{"compound": "LiBa2Sn6", "space_group": "P-3m1", "method": "r²SCAN", "crystal density [g/cm3]": 6.10, "formation energy ΔEcp relative to the most competing phases [meV/atom]": 35, "cohesion energy [eV/atom]": 3.30, "total DOS at the Fermi energy [per eV per atom]": 0.40}
{"compound": "GaInS3", "space_group": "Cmc2_1, no. 36", "method": "r2SCAN+rVV10", "net spin moment [μ_B/atom]": 0.0}
{"compound": "Cd3Mg2Se5", "space_group": "I-4m2, no. 119", "method": "r2SCAN+rVV10", "bulk modulus B0 [GPa]": 53}
{"compound": "Au4InSb3", "space_group": "Cmmm", "method": "r2SCAN+rVV10", "E_f [eV/atom]": -0.1}
{"compound": "Ga2HfTa3", "space_group": "Fmm2, no. 42", "method": "r2SCAN, for the best-conducting or the mean polarisation", "remark": "above a zero of ε1 at 2.26 eV that is too damped to count", "energy ħω_pl of the lowest plasma resonance (highest-conductivity or mean polarisation) [eV]": 19.11}
{"compound": "Br4InK", "space_group": "Pnna, no. 52", "method": "r2SCANh", "calculated lowest direct bandgap [eV]": 4.17, "calculated band gap including spin-orbit coupling [eV]": 4.06, "crystal density [g/cm3]": 3.60, "formation energy ΔEcp relative to the most competing phases [meV/atom]": -18}
{"compound": "Ba2BiLaO6", "space_group": "C2/m, no. 12", "method": "r²SCAN", "crystal density [g/cm3]": 7.00, "formation energy ΔEcp relative to the most competing phases [meV/atom]": -65, "cohesion energy [eV/atom]": 5.33}
{"compound": "Mn2RbS4", "space_group": "P2/m, no. 10", "method": "r²SCAN", "shear elastic modulus [GPa]": 18, "Young's modulus (Y) [GPa]": 47}
{"compound": "Co13Pt3", "space_group": "P-6m2, no. 187", "method": "GGA-PBEsol", "bulk modulus B0 [GPa]": 246}
{"compound": "O3PtV", "space_group": "P-1, no. 2", "method": "r2SCAN+U", "bulk modulus B0 [GPa]": 162}
{"compound": "CuGeSiP3", "space_group": "Cm", "method": "HSE", "calculated band-gap energy [eV]": 0.4}
{"compound": "CaLi2S4Si", "space_group": "I-42m, no. 121", "method": "r²SCAN", "maximum electromechanical coupling coefficient k_t² [%]": 0.3, "maximum longitudinal piezoelectric strain coefficient [pC/N]": 3.3, "e33,max [C/m²]": 0.15, "maximum e31,f [C/m²]": 0.53, "maximum piezoelectric voltage constant g33 [mV m/N]": 31.7, "largest ratio of the squared effective piezoelectric coefficient e31,f to the absolute permittivity [GPa]": 2.6}
{"compound": "Mg3Al2Se6", "space_group": "R-3m", "system": "(0001) surface", "method": "r2SCAN+rVV10", "valence band maximum below the vacuum level [eV]": 5.2}
{"compound": "Al2CaO4", "space_group": "P2_1, no. 4", "method": "r2SCANh", "cell volume per atom [Å³ per atom]": 13, "measured": "Al2CaO4 (P21/c): volume 12.73 Å³/atom (diffraction)"}
{"compound": "Ba3C3N3Rh(0001) surface", "space_group": "P6_3/m, no. 176", "method": "r²SCAN", "surface energy σ [J/m2]": 0.6}
{"compound": "CuSSc2", "space_group": "Cmcm, no. 63", "method": "r²SCAN", "phonon mean free path at which the normalized cumulative κL reaches 0.5 (BTE with r2SCAN, T = 300 K) [nm]": 13.7, "Γ_4ph/Γ_total of heat-carrying phonons at 300 K (r2SCAN, BTE) [%]": 9.2}